Computed values

Li$_{2}$SrGeSe$_{4}$ (I$\bar{4}$2m)
functional: AM05
volume per atom: 24.0 A^3/atom

C$_{12}$H$_{10}$O$_{2}$ (P2$_{1}$/c)
functional: rVV10
volume per atom: 9.8 A^3/atom
lab value: volume 10.25 Å³/atom (150 K, diffraction)

SnSSe (Pmc21)
functional: MACE-MPA-0+D3(BJ) (machine-learned potential)
volume per atom: 23.9 A^3/atom

CaPdAlGe (R3m)
functional: PBEsol
volume per atom: 20.4 A^3/atom

ordered Ge$_{0.875}$Si$_{0.125}$ (P$\bar{4}$m2), [100] axis strained uniaxially by +1%
functional: r2SCAN
volume per atom: 22.5 A^3/atom

CIn4Cl6O (R3m), at 1 GPa
functional: r²SCAN+D3(BJ)
volume per atom: 26.6 A^3/atom

SrZn$_{2}$Sn$_{2}$ (P2$_{1}$/m)
functional: r²SCAN+SOC
volume per atom: 24.3 A^3/atom

TiRu2Si (Fm-3m), -0.5% uniaxial strain along [110]
functional: r2SCAN
volume per atom: 13.2 A^3/atom

ZrTaHf6 (Amm2)
functional: r²SCAN+SOC
volume per atom: 21.8 A^3/atom

Hf$_{2}$TiRu (P4/mmm), -0.75% equibiaxial strain in (001)
functional: OFR2
volume per atom: 17.8 A^3/atom

Al$_{3}$Mo$_{2}$Cu (P4/mmm)
functional: r²SCAN-L
volume per atom: 14.8 A^3/atom

Mg$_{3}$Pt$_{3}$Zn$_{2}$ (Immm), +1.5% equibiaxial strain in (001)
functional: r2SCAN
volume per atom: 15.4 A^3/atom

Cd2WNbN4 (P-6m2), at 5 GPa
functional: r2SCAN
volume per atom: 11.4 A^3/atom

Zn$_{3}$SnHg$_{2}$S$_{6}$ (P1)
functional: PBEsol
volume per atom: 22.9 A^3/atom

RuGaH$_{6}$ (R$\bar{3}$)
functional: SevenNet-l3i5 (machine-learned potential)
volume per atom: 9.4 A^3/atom

Pd2NiSi4 (C2/m), +0.8% uniaxial strain along [100]
functional: r2SCAN
volume per atom: 14.8 A^3/atom